Calculated properties

Q: What does mBEEF give for C6H6N2O2Te (space group P-1, no. 2) (at a pressure of 2 GPa)?
A: The calculated band gap is 2.21 eV.

Q: What does SCAN+rVV10 give for Li2HgGeS2Se2 (space group Fmm2)?
A: The calculated Eg^dir is 1.440 eV.

Q: What does sX-LDA give for MgCdPb2O4 (space group Pmm2)?
A: The threshold energy for strong absorption (10 per micrometer) is 2.622 eV, the reflectivity at 589 nm is 19.89 %, the n at 589 nm is 2.610, the optical extinction coefficient at a wavelength of 589 nm is 0.000, the n at 193 nm is 1.959 and the optical extinction coefficient at a wavelength of 193 nm is 1.427.

Task: estimate the DFT (LDA) result for Mo3 Nb4 Ni2 (space group P-3m1, no. 164) (-2.25% [1-100] uniaxial strain, lateral dimensions fixed).
Answer: electronic density of states near the Fermi level (within about 0.2 eV) 1.072 states/eV per atom

Task: estimate the DFT-PBEsol result for Hf2Ga3 (space group P-1) (remark: doubtful: it relaxed to a cell whose proportions differ from the given one's by over 8%).
Answer: volume 17.7 Å3/atom
Measurements on Hf2Ga3 (Fdd2) find a volume of 17.53 Å³/atom (diffraction).

Task: estimate the r2SCAN+D3(BJ) result for rock-salt InSb (space group Fm-3m).
Answer: electronic density of states near the Fermi level (within about 0.2 eV) 0.604 states/eV per atom and average vF 9.870 10⁵ m/s

Task: estimate the DFT (LDA) result for Bi1 Sb1 Tl2 (space group F-43m, no. 216).
Answer: electronic density of states near the Fermi level (within about 0.4 eV) 0.222 states/eV per atom

Task: estimate the HSE06+D3 result for Br2 F1 La1 (space group R3m, no. 160).
Answer: volume 27.4 Å3/atom

Q: What does PBEsol+U give for Ga2CrTeO8 (space group Cmmm)?
A: The maximum spin magnetic moment on a single atom is 2.057 μB.

Q: What does DFT-r2SCAN give for Al1 Ni3 Pd2 (space group C2/m, no. 12)?
A: The E_f is -0.19 eV per atom.

Q: What does DFT-PBEsol give for Ac1 Bi2 Hg1 Li2 (space group P-3m1, no. 164)?
A: The volume is 26.1 Å3/atom.

Q: What does r2SCAN+D3(BJ) give for C10H9ClN2O (space group P-1, no. 2) (remark: doubtful: the cell isn't fully relaxed)?
A: The E_f is -0.15 eV per atom.

Q: What does DFT-r2SCAN give for Al3 Cu2 Rh1 (space group P4/mmm, no. 123)?
A: The ρ is 6.601 g/cm^3, the mean NN distance is 2.563 angstrom, the cell length a is 2.991 angstrom, the unit-cell edge length c is 8.746 angstrom and the mean bond length between the Cu site and its 8 nearest neighbours is 2.569 angstrom.

Task: estimate the rVV10 result for C7H10O5 (space group P21, no. 4) (at a pressure of 1 GPa) (remark: without LO-TO splitting).
Answer: ω_max(Γ) 3155 1/cm

Q: What does DFT-r2SCAN give for Ni1 Ru5 W2 (space group Amm2, no. 38) (ε_biax = +1% in the (001) plane)?
A: The calculated band gap is 0.00 eV.

Q: What does DFT-PBEsol give for MnFe2Ni8 (space group C2/m) (+3.6% uniaxial strain along [100])?
A: The distance from Fe to its farthest first-shell neighbor is 2.576 angstrom and the average strain perpendicular to the loading direction is -1.106 %.

Q: What does r2SCAN+D3(BJ) give for Cs2 O1 (space group R-3m, no. 166)?
A: The electron band mass is 0.38 m₀.

Task: estimate the r2SCAN+D3(BJ) result for S1 Se7 Sn2 V2 (space group P3m1, no. 156).
Answer: total magnetic moment per atom 0.21 μ_B/atom

Q: What does MACE-MPA-0 (machine-learned potential) give for cubic perovskite PbSnO3?
A: The E_f is -1.50 eV per atom.

Q: What does MACE-MPA-0 (machine-learned potential) give for Mn5 Ni1 (space group P63/mmc, no. 194)?
A: The G_VRH is 75.36 GPa, the Hill Young's modulus EH is 192.2 GPa, the stiffness matrix element C11 is 257.4 GPa, the stiffness matrix element C12 is 117.2 GPa, the stiffness matrix element C13 is 68.10 GPa and the stiffness matrix element C33 is 265.0 GPa.

Q: What does DFT-PBEsol give for Cs2 H1 I1 (space group P4/mbm, no. 127)?
A: The volume is 40.5 Å3/atom.

Q: What does DFT (LDA) give for beta-oxygen (O) (ε_biax = +1% in the (0001) plane) (remark: doubtful)?
A: The direction-averaged hole mass mh (harmonic mean) is 3.124 m₀.

Q: What does DFT-r2SCAN give for TaNbPd4 (space group Cmmm) (+2% biaxial strain in the (001) plane)?
A: The calculated band gap is 0.00 eV.

Task: estimate the MACE-MPA-0 (machine-learned potential) result for C3 Si1 Ta3 V1 (space group R3m, no. 160) (remark: without LO-TO splitting).
Answer: ω_max(Γ) 617 1/cm